First-principles data

SrAl2S4 (Cccm) / r²SCAN / calculated lowest direct bandgap: 4.388 eV
B2 ruthenium monosilicide / LDA / V/N: 12.1 Å^3/atom
Y2Cu3Al (Cm) / optPBE-vdW / density of states within about 0.2 eV of the Fermi energy: 0.674 states/eV per atom
Mo2InGaO6 (#6) / LDA / density of states within about 0.4 eV of the Fermi energy: 0.627 states/eV per atom / largest on-site spin moment: 1.739 Bohr magnetons
InAl3N4 (#156), +1.6% (0001) biaxial strain / r²SCAN / lattice strain perpendicular to the (0001) planes: -0.901 %
Cu2Al2S3Te (#5), +1.5% (100) biaxial strain / GGA-PBEsol / calculated bandgap: 1.06 eV
CdPdAu6 (#139), at a pressure of 4 GPa / PET-OMat-S (machine-learned potential) / lowest zone-centre optic mode frequency (negative when imaginary): 52.65 cm-1
Sr3S2Se (P-3m1) / GGA-PBEsol (remark: without LO-TO splitting) / highest-frequency Γ mode without LO–TO splitting: 254 cm-1
BaPtBiO6 (#149), +0.5% strain applied along the [11-20] axis / r²SCAN / lattice constant a: 5.441 Å / c-axis length: 5.755 Å / density: 7.145 g/cm³ / mean nearest-neighbour distance: 2.069 Å / minimum distance from Ba to its nearest neighbors: 2.684 Å / distance from Ba to its farthest first-shell neighbor: 2.689 Å
Ti4NiCu (P4/mmm) / GGA-PBEsol / V/N: 14.5 Å^3/atom
Ga2H2IBr3 (#156) / LDA / density of states within about 0.2 eV of the Fermi energy: 0.432 states/eV per atom
gallium oxychloride (#59) / MACE-MPA-0+D3(BJ) (machine-learned potential) / V/N: 16.5 Å^3/atom
NbIrSi (#216) / optB88-vdW / V/N: 17.6 Å^3/atom [measured: NbIrSi (Pnma): volume = 14.76 Å³/atom (diffraction)]
Au2GeSb (#160) / HISS+SOC / density of states within about 0.2 eV of the Fermi energy: 0.392 states/eV per atom / average Fermi velocity: 10.00 10⁵ m/s
BeCu2Cl4 (I-42m), at 16 GPa / GGA-PBEsol / lowest zone-centre optic mode frequency (negative when imaginary): 46.50 cm-1
Sr2MnHgO2Se2 (#8) / N12 / reciprocal of the direction-averaged inverse hole effective mass: 2.922 mₑ / largest on-site spin moment: 3.884 Bohr magnetons
dihafnium sulfide (#194), +1.5% (0001) biaxial strain / r²SCAN / lowest zone-centre optic mode frequency (negative when imaginary): 79.13 cm-1
V6PtAl (Pm-3) / HSE12s / lowest zone-centre optic mode frequency (negative when imaginary): 149.5 cm-1
WCu (#123) / r²SCAN / 300 K lattice-scattering resistivity in the basal plane: 12.79 μΩ-cm / phonon-limited resistivity along the c axis at 300 K: 25.84 μΩ-cm / electron-phonon interaction constant lambda: 0.728 / electronic mean free path ℓ at 300 K: 4.954 nm
InGeO3 (#162) / rVV10 (remark: doubtful) / lattice contribution to the c-axis thermal conductivity at 300 K: 13.30 W/(m K)
LiAgSO4 (#82) / revM06 / calculated bandgap: 6.61 eV
rhombohedral bismuth telluride, under uniaxial strain of +3% in the [11-20] direction, other dimensions fixed / r²SCAN+rVV10 / E_strain: 6.557 meV/atom / uniaxial stress (tension positive): 1.944 GPa
Ga3AlN4 (#215) / GFN1-xTB (tight binding) / V/N: 12.8 Å^3/atom
alpha-krypton difluoride, at a pressure of 8 GPa / rVV10 / calculated lowest direct bandgap: 2.576 eV
L10 NiPd / PET-OMat-S (machine-learned potential) (remark: without LO-TO splitting) / highest-frequency Γ mode without LO–TO splitting: 238 cm-1
wurtzite CdSe (P63mc), -2.25% uniaxial strain along [11-20], other dimensions held / SOGGA / E_strain: 3.804 meV/atom / uniaxial stress (tension positive): -1.690 GPa
Ge4SSeTe2 (#166) / B3LYP+SOC / calculated lowest direct bandgap: 1.191 eV
LuAlSi2O7 (#5) / r²SCAN / density: 5.187 g/cm³ / mean nearest-neighbour distance: 1.694 Å / lattice constant a: 6.452 Å / unit-cell edge length b: 8.199 Å / c-axis length: 4.559 Å / interaxial angle β in the conventional cell: 100.7 deg
AgCu8 (#139), +0.8% (001) biaxial strain / BEEF-vdW / E_strain: 0.297 meV/atom / mean biaxial stress (tension positive): 0.736 GPa
GeSiC (#156), at a pressure of 1.5 GPa / PBEsol+SOC / density of states within about 0.2 eV of the Fermi energy: 0.194 states/eV per atom
Ca2LaTaO6 (#148) / r²SCAN / static dielectric constant κ: 28.8 [measured: Ca2LaTaO6 (P21/c): static permittivity = 23 (ceramic, at microwave frequency)]
RbCu4P3 (R-3m) / r²SCAN+D3(BJ)-ATM / V/N: 17.6 Å^3/atom